[HSE12+SOC] TiHfNi (Fmmm, orthorhombic): calculated band gap = 0.00 eV
[HSE06 hybrid DFT] MgSnTe2 (R-3m, rhombohedral), at p = 0.5 GPa: calculated band gap = 0.00 eV
[HSE06 hybrid DFT] Ba4ZnAu (P4/mmm): calculated band gap = 0.00 eV
[HSE06 hybrid DFT] L21 CrCo2Al: calculated band gap = 0.00 eV; vs experimental value: band gap 0 eV (L2_1, metallic, no gap)
[PBE0] wurtzite InN (P63mc), -1.6% uniaxial strain along [11-20]: calculated band gap = 1.33 eV; vs experimental value: unstrained InN (P63mc): band gap 0.7 eV (approximate)
[PBEsol+D3] AuAgSe4 (P2/c, monoclinic): calculated band gap = 0.00 eV
[TPSSh] zinc-blende MgSe: calculated band gap = 3.54 eV; vs experimental value: band gap 4.0 eV (zincblende)
[HSE06 hybrid DFT] pyrite-type SnO2 (Pa-3, cubic), uniaxial strain ε = +0.5% along [111]: calculated band gap = 2.64 eV; vs experimental value: unstrained SnO2 (tetragonal, P42/mnm): band gap 3.6 eV
[HSE06 hybrid DFT] RbKPb2Sb2 (P4mm, tetragonal): calculated band gap = 0.00 eV
[B1WC] BaZnO2 (Cmcm): calculated band gap = 3.60 eV
[r2SCAN+D3(BJ)] RbZnSb (P-6m2, hexagonal), keeping the KZnSb lattice: calculated band gap = 0.87 eV
[HSE06 hybrid DFT] CoCN2 (R-3m, rhombohedral) (remark: doubtful: a missing or small moment may come from starting with too little spin, or none): calculated band gap = 0.00 eV
[r2SCAN meta-GGA] alpha-B (R-3m), -0.75% uniaxial strain along [11-20]: calculated band gap = 1.51 eV; vs experimental value: unstrained B (β-B, R-3m): band gap 1.5 eV
[HSE06 hybrid DFT] BaLa (P-3m1), on the lattice of BaSr: calculated band gap = 0.00 eV
[HSE06 hybrid DFT] PtCoO2 (R-3m, rhombohedral), under +3% shear between [1-100] and [11-20]: calculated band gap = 0.00 eV; vs experimental value: unstrained PtCoO2 (delafossite 3R, R-3m): band gap 0 eV (metallic, no gap)
[r2SCAN meta-GGA] TaTiMn (Imma): calculated band gap = 0.00 eV